AlB2-type MgB2 (P6/mmm), +1.5% uniaxial strain along [1-100] by PBE → mean ε_trans -0.185 %
NiFe (Pm-3m), at 7.5 GPa by PET-OMat-S (machine-learned potential) (remark: without LO-TO splitting) → maximum zone-center phonon frequency (no LO-TO splitting) 273 cm⁻¹
L12 VRh₃ by PBEsol → V/N 13.2 Å^3/atom [observed: volume 13.66 Å³/atom (diffraction)]
M'-type YTaO₄, at 7.5 GPa by BLYP → V/N 12.3 Å^3/atom [observed: YTaO4 (P2/c) at ambient pressure: volume 12.21 Å³/atom (diffraction)]
cubic Sr₂ZrTiO₆ (No. 225) by PBEsol → ΔH_f -3.31 eV per atom
BAs (P63mc), on the lattice of BP by HSE06@PBE → computed lowest direct band-gap energy E_dir 3.555 eV [observed: unstrained BAs (zinc blende, F-43m): smallest direct gap 4.12 eV (300 K, spectroscopic ellipsometry)]
trigonal HfSiC₂ (No. 156), -1% uniaxial strain along [0001] by AM05 → hole effective mass m_h* harmonically averaged over directions 1.415 m_0, ΔE vs. the undeformed cell 0.573 meV per atom, axial stress under uniaxial loading (tensile positive) -1.361 GPa
cubic GaAlO₃ (No. 221) by LAK → V/N 9.7 Å^3/atom
Sr2ZrSnO6 (I4/m) by BLYP → ΔH_f -2.91 eV per atom
tetragonal Nb₂Se₅ (No. 139) by SevenNet-0 (machine-learned potential) → Voigt–Reuss–Hill shear modulus 14.82 GPa, E_VRH 40.46 GPa, c11 85.10 GPa, c12 62.86 GPa, c13 37.65 GPa, c33 46.77 GPa
orthorhombic W₂MoSi₆ (No. 21), +1.6% biaxial strain in the (100) plane by PBE → maximum first-shell Mo–neighbour separation r_max 2.743 angstrom, out-of-plane strain normal to (100) -0.772 %
orthorhombic HfSiO₄ (No. 69), -1.6% uniaxial strain along [010] by r2SCAN (remark: doubtful) → hole effective mass m_h* harmonically averaged over directions 1.803 m_0
wurtzite CdTe (No. 186), +1.5% shear strain between [0001] and [1-100] by PBE → computed energy gap 0.64 eV [observed: CdTe (P63mc): band gap 1.47 eV (film, UV-Vis absorption)]
rhombohedral Li₄Cd₂PbSn (No. 166) by PBE → unit-cell edge length a 4.800 angstrom, lattice parameter c 23.54 angstrom, D_calc 6.135 g/cm^3, average distance from each atom to its closest neighbor 2.903 angstrom
Ga₂TeSe, two-dimensional (2D) nanosheet, +2% uniaxial strain along a shortest lattice vector by PBE → ΔE vs. the undeformed cell 2.227 meV per atom, uniaxial stress (tension positive) 1.097 N/m
Mg2SnBr6, sheet, +1.5% biaxial strain in its plane by PBE → ΔE vs. the undeformed cell 2.100 meV per atom, mean in-plane 2D stress (positive = tensile) 0.487 N/m